Calculated properties

At the rev-vdW-DF2 level, Sn3Sb2 (R-3m, No. 166) shows a V/N of 29.9 A^3/atom.

At the r2SCAN+rVV10 level, La2H5 (I4_1/amd, No. 141) shows a V/N of 12.5 A^3/atom.

At the linear response in PBEsol level, IrZn2 (P4/mmm, No. 123) shows a λ_e-ph of 0.22.

According to the Bethe-Salpeter equation (on r2SCAN's bands), AlO(OH) (Pmn21) (gap: G0W0) has a BSE binding energy of the lowest singlet exciton of 0.541 eV, a first bright exciton energy above S_1 of 0.000 meV, a total oscillator strength of the lowest bright exciton of 1.82 per nm³, a f_osc (first bright exciton, optimal polarization) of 5.5 per nm³ and a singlet–triplet exchange splitting of the lowest exciton of 85.9 meV.

According to r2SCAN+rVV10, K2NaBAs2 (Immm, No. 71) has a ρ of 2.48 g/cc, a decomposition energy ΔE_d (compound minus competing phases) of 66 meV atom⁻¹ and an atomisation energy per atom of 3.00 eV per atom.

At the r²SCAN level, V6ReGa (Pm-3) shows a r2SCAN electron-phonon resistivity at 300 K in the lowest-resistivity direction of 47.19 μΩ-cm.

At the r²SCAN level, TiZnAl2 (P4/mmm, No. 123) shows an electron-phonon-coupling-weighted log-average phonon energy of 29.2 meV and a λ⟨ω²⟩ (r2SCAN) of 156 meV².

At the r2SCAN+rVV10 level, Sc2Ni2Sn (P4/mbm, No. 127) shows a ρ of 6.50 g/cc, a decomposition energy ΔE_d (compound minus competing phases) of 9 meV atom⁻¹, an atomisation energy per atom of 4.95 eV per atom and a DOS at the Fermi level of 0.69 per eV per atom.

At the r2SCAN+rVV10 level, K3Au3Sb2 (R-3m, No. 166) shows a static k value of 15.4.

At the r²SCAN level, TiCd (P4/nmm, No. 129) shows a maximum on-site magnetic moment of 0.53 μ_B, a J_s of 0.00 T, a Fermi-level spin polarization magnitude of 0.0 % and an energy by which FM order is favored over the best competing order of -4 meV per magnetic atom.

At the r²SCAN level, BaCaZr2O6 (Pmn2_1, No. 31) shows a ΔH_f of -3.56 eV per atom.

At the r²SCAN level, Li2PdAu (Fm-3m, No. 225) shows a line resistivity at 8 nm linewidth and 300 K (square cross-section, r2SCAN) of 14.9 μΩ-cm.

At the r2SCAN+U level, rhombohedral FeF3 (R-3c, No. 167) shows a ρ of 3.66 g/cc. In the lab, it shows a density of 3.52 g/cm³ (293 K).

At the r2SCAN+rVV10 level, TlSeCl (P2, No. 3) shows an incompressibility of 18 GPa.

At the r²SCAN level, KIO3 (Pna2_1, No. 33) shows a ΔH_f of -0.99 eV per atom. When KIO3 (P1) is measured, the formation enthalpy is -508 kJ/mol, or -1.05 eV/atom (298 K).

According to Boltzmann equation in PET-OMAD, on a structure that the potential relaxed and DFT didn't, Cs3CuTiSe4 (P2/c, No. 13) (temperature: 200) has a mean LTC at 200 K (phonon Boltzmann equation, machine-learned force field) of 0.30 W/mK, a MLIP-BTE lattice thermal conductivity κ_L in the best-conducting direction at 200 K of 0.46 W/mK, a LTC in the most thermally resistive direction at 200 K from the phonon Boltzmann equation with MLIP force constants of 0.18 W/mK, a max-to-min anisotropy ratio of the phonon thermal conductivity at 200 K from BTE calculations with a machine-learned force field of 2.51, a mean phonon thermal conductivity κ_ph at 200 K for isotopically pure material (Boltzmann transport, machine-learned force field) of 0.30 W/mK and an average phonon linewidth-to-frequency ratio at 200 K from the Boltzmann transport equation with a machine-learned interatomic potential of 5.2 %.

At the r2SCAN+rVV10 level, Pb2SnF6 (P2/c, No. 13) shows a ρ of 7.28 g/cc, a decomposition energy ΔE_d (compound minus competing phases) of -2 meV atom⁻¹ and an atomisation energy per atom of 4.22 eV per atom.

According to r2SCAN+rVV10, Ge7SiAs8Se8 (C2/c, No. 15) has a V/N of 25.6 A^3/atom.

At the r²SCAN level, Zr2N2Se (P6_3/mmc, No. 194) shows a ρ of 6.27 g/cc, a decomposition energy ΔE_d (compound minus competing phases) of -155 meV atom⁻¹ and an atomisation energy per atom of 6.59 eV per atom.

At the r2SCAN, averaged at 300 K level, cubic ZnO2 shows a ⟨m_h*⟩ of 1.24 mₑ.

According to GGA-PBEsol, Hf2Zn (I4/mmm, No. 139) has a coherence length ξ of the defect-free superconductor of 666 nm, a λ⟨ω²⟩ of 89 meV², a clean-limit London penetration depth of 55 nm and an electron-phonon-coupling-weighted log-average phonon energy of 11.5 meV.

According to r²SCAN, Nb2Pd (I4/mmm) has a V/N of 17.2 A^3/atom.

According to r2SCAN with independent particles and G0W0's gap, Ba3(BO3)P (P6_3/mmc, No. 194) has a high-frequency dielectric constant ε_∞ in the independent-particle approximation of 4.45, an Abbe coefficient of 11.3, a polarization anisotropy of the absorption onset of 0.10 eV, a photovoltaic efficiency limit for an absorber thickness of 500 nm of 3.1 % and an abs. coeff. (285 nm) of 31.37 per μm.

According to r2SCAN+rVV10 with independent particles and HSE06's gap, where absorption reaches 1 per μm, Ba2OTe (P4/nmm, No. 129) has a photon energy at which the absorption coefficient reaches 1 μm⁻¹ of 2.84 eV.

According to r²SCAN, HfOsBe2 (P4/mmm) has a net magnetization of 0.00 Bohr magnetons per atom.

According to r2SCAN+D4, AgH3F4 (R-3, No. 148) (remark: or more) has a hole effective mass in the heaviest direction of 50 mₑ.

According to phonons alone in PBEsol, at 300 K, LaZn2Al2 (I4/mmm) has an electron mean free path λ (300 K) of 13.6 nm.

According to r2SCAN+rVV10, Pd4Zn2GaAl (R-3m) has a net magnetization of 0.00 Bohr magnetons per atom.

According to r²SCAN, K3MgIrH6 (P312) has a ΔH_f of -0.34 eV per atom.

At the r2SCAN+rVV10 with independent particles and r2SCAN+rVV10's gap level, BiTeI (P3m1, No. 156) shows a high-frequency dielectric constant ε_∞ in the independent-particle approximation of 11.94 and a polarization anisotropy of the absorption onset of 0.04 eV. Measurements on BiTeI (P3m1) find an electronic permittivity of 19 (in the basal plane).

According to r²SCAN, Ba3W2O9 (Cm, No. 8) has a net magnetization of 0.00 Bohr magnetons per atom.

According to r²SCAN, CsPb7 (R-3m, No. 166) has a ΔH_f of -0.07 eV per atom.